DFT results

With HSE06, we obtain for ScAlCO [P6_3mc] a computed electronic band gap of 2.17 eV.

Calculations on TbCuS2 [P2_1/c] with r²SCAN yield an average surface energy of the equilibrium crystal shape of 0.61 J m-2, a dominant facet family's share of the equilibrium crystal shape (ECS) area of 35 %, a flatness of the equilibrium crystal habit of 1.23, an elongation of the equilibrium crystal shape of 1.06, a Wulff shape sphericity Ψ of 0.89 and a ΔEf (5 nm particle) of -1.524 eV per atom.

Calculations on the (010) surface of YRh [Cmcm] with PBE yield a work function φ of 3.33 eV.

With r²SCAN, we obtain for ThPd2Ge2 [I4/mmm] a density of 10.35 g cm⁻³, an energy relative to the most stable decomposition products of -49 meV per atom, a cohesive energy of the solid of 5.22 eV per atom and a DOS at EF of 0.42 per eV per atom.

With r2SCAN with spin-orbit coupling, we obtain for NaLiTe [Pnma] a r²SCAN spin-splitting energy ΔE at the VBM of 0.000 meV, a Rashba parameter at the VBM (r2SCAN) of 0.00 eV Å, a CB-edge spin splitting Δc from r2SCAN of 0.000 meV, a CBM Rashba splitting parameter calculated with r²SCAN of 0.00 eV Å and a r2SCAN VBM valley splitting of 0.000 meV.

Calculations on LaZr2Mo6 [P-3m1] with PBE yield an E_form of 0.04 eV per atom.

With PBE, we obtain for H3CO–Si–O–Si(O)–Br dimers at +1% strain an E_strain + E_steric of 0.56 eV per dimer.

With r²SCAN, we obtain for α-aluminium oxide a volume per atom of 8.5 Å³/atom. Measurements on it find a volume of 8.53 Å³/atom (diffraction).

With PBE, we obtain for the (010) surface of Ba2AgGe2 [Cmcm] a work function φ of 1.92 eV.

Calculations on ThNH [R-3m] with r2SCAN+rVV10 yield a volume per atom of 15.1 Å³/atom.

Calculations on Tl2Ge2S3 [R-3m] with HSE06 yield a computed electronic band gap of 0.00 eV.

Calculations on the (21-30) surface of Li2Pd [P6/mmm] with r²SCAN yield a surface energy γ of 0.79 J m-2.